molybdenum monophosphide (space group No. 194) | r2SCAN | atomic volume 14.4 A^3/atom; vs observed: MoP (P-6m2): volume 14.35 Å³/atom (diffraction)
Hf2Zr2C2SeS (space group P3m1), 2 + 2 superlattice | N12 | heat of formation -1.31 eV atom⁻¹
LaBr₂I (space group No. 11) | HSE06 | computed Eg 3.84 eV
NbTiC (space group No. 156), 3 + 3 superlattice | MS-B86bl | computed Eg 0.00 eV
MoTaN (space group No. 129) | PET-OMat-S (machine-learned potential) | atomic volume 12.5 A^3/atom; vs observed: volume 12.34 Å³/atom (diffraction)
ZnSnS₂, 2D slab, two layers, turned 180°, S over a hollow | TASK (remark: doubtful) | workfunction 2.54 eV
GaScYLaC (space group No. 25), 2 + 2 superlattice | PET-OMAD-S (machine-learned potential) | heat of formation -0.44 eV atom⁻¹
CoFeRu₄Sc₆ (space group No. 51), 2 + 2 superlattice | r2SCAN | computed Eg 0.00 eV
Ru3Co2Cu (space group P3m1) | MACE-MPA-0 (machine-learned potential) | heat of formation 0.15 eV atom⁻¹
SnTiSe₂S₂ (space group No. 10), 2 + 2 superlattice | LDA (remark: doubtful: it includes the strain energy of another functional's geometry) | heat of formation -0.84 eV atom⁻¹
Ba2Mg2BiSbH2 (space group P4mm), 1 + 1 superlattice | SOGGA | heat of formation -0.69 eV atom⁻¹
MgPt2Si2 (space group Cmcm) | HSE06 | average DOS within approximately ±0.4 eV of the Fermi level 0.195 states/eV per atom
Au₃Pd₃Mo₂ (space group No. 59), 2 + 2 superlattice | PBEsol | average distance d_avg from Pd to the 12 nearest atoms 2.765 Å
Al₂Lu₆CO (space group No. 123), 2 + 2 superlattice | PBEsol | heat of formation -0.92 eV atom⁻¹
AgPd₂Fe (space group No. 123) | r2SCAN | average DOS within approximately ±0.4 eV of the Fermi level 0.575 states/eV per atom | spin polarization near EF -58.59 % | maximum spin magnetic moment on a single atom 3.466 μB
Ca2ZnCdP2 (space group Cm), 1 + 1 superlattice | PBEsol | transverse sound velocity vt of the polycrystalline aggregate 2.773 km s⁻¹ | θD from elastic constants 328.3 K